Simulation summary

According to DFT (r2SCAN), Y3N2 in R-3m (remark: the magnetic order is undecided) has a net magnetic moment μ of 0.03 μB per atom.
According to DFT (r2SCAN), strontium hexafluorosilicate in Fm-3m has a net magnetic moment μ of 0.00 μB per atom.
According to DFT (r2SCAN), Tc4Co11Ge5 in R-3m has a net magnetic moment μ of 1.16 μB per atom.
At the r²SCAN+rVV10 level, BaB2S4 in Cc shows a net magnetic moment μ of 0.00 μB per atom.
According to r²SCAN+U, copper metavanadate in P-1 (remark: the magnetic order is undecided) has a net magnetic moment μ of 0.11 μB per atom.
At the DFT (r2SCAN) level, LiSbS in P4/nmm shows a net magnetic moment μ of 0.00 μB per atom.
According to DFT (r2SCAN), Y2Ni4GeP3 in P4mm has a net magnetic moment μ of 0.00 μB per atom.
At the r²SCAN+U level, potassium ferrate in Pnma (remark: the magnetic order is undecided) shows a net magnetic moment μ of 0.00 μB per atom.
At the DFT (r2SCAN) level, BaPtF6 in R-3 shows a net magnetic moment μ of 0.00 μB per atom.
According to r²SCAN+rVV10, ordered GeSe0.8S0.2 in R3m has a net magnetic moment μ of 0.00 μB per atom.
According to r²SCAN+U, MgVO3 in Pnma has a net magnetic moment μ of 0.00 μB per atom.
According to r²SCAN+rVV10, anorpiment (As2S3) in P-1 has a net magnetic moment μ of 0.00 μB per atom.
According to r²SCAN+rVV10, Mg6TiO8 in Fm-3m has a net magnetic moment μ of 0.00 μB per atom.
According to r²SCAN+U, sarcopside-type Ni3(PO4)2 in P21/c (remark: the magnetic order is undecided) has a net magnetic moment μ of 0.15 μB per atom.
According to DFT (r2SCAN), BaAl3Si in I4mm has a net magnetic moment μ of 0.00 μB per atom.
At the DFT (r2SCAN) level, Sr3Pd3Ga2 in Pnma shows a net magnetic moment μ of 0.00 μB per atom.
According to r²SCAN+rVV10, Ga4SnSb2Te in I-42m has a net magnetic moment μ of 0.00 μB per atom.
In the lab, MnNi6Al (alloy, Pm-3m) shows a saturation moment per atom of 0.4662 μB (vibrating sample magnetometer down to 4.2 K). According to DFT (r2SCAN), MnNi6Al in P4/mmm has a net magnetic moment μ of 0.81 μB per atom.
At the DFT (r2SCAN) level, Zn2TeO5 in C2/c shows a net magnetic moment μ of 0.00 μB per atom.
According to r²SCAN+rVV10, PbAc2I2 in R-3m has a net magnetic moment μ of 0.00 μB per atom.
According to hybrid DFT (HSE06), AgZn2GaSe4 in I-42m has a net magnetic moment μ of 0.00 μB per atom.
At the r²SCAN+rVV10 level, Mg5O(OH)8 in P-3m1 shows a net magnetic moment μ of 0.00 μB per atom.
According to r²SCAN+rVV10, Li2SrSiSe4 in I-42m has a net magnetic moment μ of 0.00 μB per atom.
At the DFT (r2SCAN) level, Al4TiO8 in C2/m shows a net magnetic moment μ of 0.00 μB per atom.